First-principles data

DFT-PBEsol run on NbPb2ScO6 (Amm2, orthorhombic) finished: calculated direct band gap = 2.662 eV [experiment: NbPb2ScO6 (alloy, Pm-3m): band gap 3.2 eV (optical absorption edge)]
TM run on Ti5Zn3 (Cmmm), on the lattice of Ti5Al3 finished: calculated VBM–CBM gap = 0.00 eV
CHGNet 0.3.0 (machine-learned potential) run on Pd4SrO8 (R-3m, rhombohedral) finished: minimum optical phonon frequency ω_min at the Γ point (imaginary modes negative) = 62.22 cm⁻¹
AM05 run on V2ScB6 (P6/mmm, hexagonal), P6/mmm atomic arrangement with 50% mixed pairs finished: calculated VBM–CBM gap = 0.00 eV